First-principles data

[DFT-LDA] CsPbBr3 in Cmcm (remark: doubtful: it relaxed to a cell whose proportions differ from the given one's by over 8%): average volume per atom = 34.6 Å³/atom; vs experiment: CsPbBr3 (Pnma): volume = 39.83 Å³/atom (diffraction)
[HSE06 hybrid DFT] Ga4AlN4P in R3m: calculated VBM–CBM gap = 0.00 eV
[HSE03] YPd in #63, -1.2% uniaxial strain parallel to [010]: calculated VBM–CBM gap = 0.00 eV
[DFT-LDA] CsSrP in #129: elastic Debye temperature θD = 159.7 K
[MEAM (force field)] CoPd5 in #189, (10-10)-plane biaxial strain: +2.25%, cell clamped out of plane (remark: without LO-TO splitting): maximum zone-center phonon frequency (no LO-TO splitting) = 208 cm-1
[r2SCAN meta-GGA] In5As2Sb3 in R3m, +0.75% biaxial strain in the (11-20) plane: total energy per atom referenced to zero strain = 0.961 meV per atom, average in-plane stress (σxx + σyy)/2 (tensile > 0) = 0.664 GPa
[B1WC] InBPSb in #160, -1% uniaxial strain parallel to [0001]: calculated VBM–CBM gap = 1.24 eV
[HSE06 hybrid DFT] NiAu4Ag in P4/mmm, +4.5% shear strain between [100] and [001]: calculated VBM–CBM gap = 0.00 eV
[r2SCAN+D3(BJ)] HfVSe2Te2 in #10 (remark: without LO-TO splitting): maximum zone-center phonon frequency (no LO-TO splitting) = 240 cm-1
[PET-OMat-S (machine-learned potential)] RbMgP in #129: average volume per atom = 27.4 Å³/atom
[DFT-LDA] B6P2AsSb3 in #156: average volume per atom = 14.8 Å³/atom
[DFT (PBEsol)] InGaAl2P4 in #38: Hill shear modulus = 42.74 GPa, E_Hill = 108.9 GPa, Poisson's ratio νH in the Hill approximation = 0.274, empirically estimated Vickers hardness = 6.454 GPa, longitudinal wave speed cL in a polycrystal = 6.267 km s⁻¹
[PBEsol+DMFT] TiSiC2 in #115: maximum PM-phase persistent d-shell moment = 0.000 μB, instantaneous d-shell moment (maximum over sites) = 1.441 μB
[GFN1-xTB (tight binding)] Sn2GeSi in #156, +0.75% (11-20) biaxial strain: total energy per atom referenced to zero strain = 0.732 meV per atom, average in-plane stress (σxx + σyy)/2 (tensile > 0) = 0.547 GPa
[r2SCAN meta-GGA] Ti3Pd in #63: E_f = -0.28 eV/atom
[MS1] ScTaAl4 in #216: average DOS within approximately ±0.2 eV of the Fermi level = 0.253 states/eV per atom
[DFT (PBEsol)] InGaPSb in #156, -3% (0001) biaxial strain: average DOS within approximately ±0.2 eV of the Fermi level = 0.231 states/eV per atom, average Fermi velocity = 4.142 10⁵ m/s, total energy per atom referenced to zero strain = 15.16 meV per atom, average in-plane stress (σxx + σyy)/2 (tensile > 0) = -2.925 GPa
[DFT (PBEsol)] In2Al2NP3 in #25, +3% uniaxial strain parallel to [010]: average volume per atom = 20.0 Å³/atom
[r2SCAN+D3(BJ)] 2H β-GaSe, (10-10)-plane biaxial strain: +2%, cell clamped out of plane: calculated direct gap Eg,dir = 1.399 eV; vs experiment: unstrained GaSe (P63/mmc): smallest direct gap = 1.97 eV (powder, diffuse reflectance)
[r2SCAN meta-GGA] WPt in #51: average DOS within approximately ±0.2 eV of the Fermi level = 0.587 states/eV per atom, average Fermi velocity = 4.347 10⁵ m/s
[WC] IrPTe in P213: hole effective mass (harmonic mean over directions) = 0.353 mₑ
[DFT (PBEsol)] Al3Ga5P3As4Sb in #6: me* = 0.08 mₑ
[rVV10] Pb2SnI6 in R-3m: hole effective mass (harmonic mean over directions) = 0.721 mₑ, Hill shear modulus = 7.42 GPa, E_Hill = 19.42 GPa, single-crystal elastic constant C11 = 28.21 GPa, single-crystal elastic constant C12 = 11.35 GPa
[HSE06 hybrid DFT] MgScZr2N in #123: average volume per atom = 18.1 Å³/atom